With HSE06 hybrid DFT, we obtain for MnWO4 (space group P2/c) a cell length a of 4.825 Å, a unit-cell edge length b of 5.789 Å, a c-axis lattice parameter of 4.981 Å and a ∠(a, c) of 91.14 °. Measurements on MnWO4 (P2/c) find a = 4.83, b = 5.76, c = 4.998 Å (300 K, neutron powder diffraction, on the paper's own axes).

With vdW-DF3-opt2, we obtain for HoIr2 (space group Fd-3m) a cell length a of 7.508 Å. Experiment gives it a = 7.49 Å (C15 Cu2Mg type).

Calculations on γ'-Bi$_{2}$MoO$_{6}$ with DFT (PBE) yield a cell length a of 17.524 Å, a unit-cell edge length b of 22.873 Å, a c-axis lattice parameter of 5.668 Å and a ∠(a, c) of 90.55 °.

With vdW-DF2, we obtain for orthorhombic silver sulphate (space group Fddd) a cell length a of 5.844 Å, a unit-cell edge length b of 11.304 Å and a c-axis lattice parameter of 12.818 Å. Measurements on it find a = 5.82 Å (oF56, on the paper's own axes).

With BEEF-vdW, we obtain for CdI2-type germanium diiodide a cell length a of 4.355 Å and a c-axis lattice parameter of 7.399 Å. As measured, GeI2 (P-3m1) has a = 4.245 Å (CdI2 type).

Calculations on barium manganese phosphide (BaMn$_{2}$P$_{2}$) (space group I4/mmm) with DFT (PBEsol) yield a cell length a of 3.750 Å and a c-axis lattice parameter of 12.614 Å. Experimentally, it has a = 4.037, c = 13.061 Å (diffraction).

With HSE06+D3, we obtain for CrB-type ScSi (space group Cmcm) a cell length a of 3.917 Å, a unit-cell edge length b of 9.730 Å and a c-axis lattice parameter of 3.596 Å. Measurements on it find a = 3.988, b = 9.882, c = 3.659 Å (powder, experimental cell quoted from ICSD 42946, on the paper's own axes).

With rev-vdW-DF2, we obtain for chalcopyrite lithium indium telluride a cell length a of 6.488 Å and a c-axis lattice parameter of 12.723 Å. In experiments on it, a = 6.419, c = 12.486 Å (tetragonal).

Calculations on ferrous metasilicate (space group Pbca) with PBE0 yield a cell length a of 5.291 Å, a unit-cell edge length b of 18.434 Å and a c-axis lattice parameter of 9.145 Å. Experimentally, FeSiO3 (Pbca) has a = 5.236 Å (293 K, powder X-ray diffraction, on the paper's own axes).

With r2SCAN+D3, we obtain for kagome-staircase nickel orthovanadate a cell length a of 5.858 Å, a unit-cell edge length b of 11.338 Å and a c-axis lattice parameter of 8.168 Å. In the lab, it shows a = 5.927, b = 11.377, c = 8.233 Å (orthorhombic Kagome-staircase, 300 K, Cmca setting, powder XRD, on the paper's own axes).

Calculations on AsSeI (space group P21/c) with B3LYP (remark: it relaxed far from the starting structure) yield a cell length a of 11.903 Å, a unit-cell edge length b of 5.064 Å, a c-axis lattice parameter of 16.309 Å and a ∠(a, c) of 141.65 °.

With r2SCAN meta-GGA, we obtain for strontianite (SrCO3) (space group Pnma) a cell length a of 5.991 Å, a unit-cell edge length b of 5.116 Å and a c-axis lattice parameter of 8.426 Å. As measured, it has a = 6.023 Å (powder X-ray diffraction, on the paper's own axes).

With PBE0, we obtain for manganese bismuth telluride (space group R$\bar{3}$m) a cell length a of 4.334 Å and a c-axis lattice parameter of 42.860 Å. Experimentally, Bi2MnTe4 (R-3m) has a = 4.309, c = 40.679 Å (10 K, neutron powder diffraction).

With rVV10, we obtain for hcp zinc (space group P6$_{3}$/mmc) a cell length a of 2.631 Å and a c-axis lattice parameter of 5.319 Å. As measured, Zn (P63/mmc) has a = 2.66, c = 4.95 Å (hcp).

Calculations on inverse spinel NiFe2O4 (space group Imma) with r2SCANh yield a cell length a of 5.895 Å, a unit-cell edge length b of 5.878 Å and a c-axis lattice parameter of 8.275 Å.

With r2SCAN meta-GGA, we obtain for B1 sodium fluoride a cell length a of 4.613 Å. Experiment gives it a = 4.62 Å (cubic).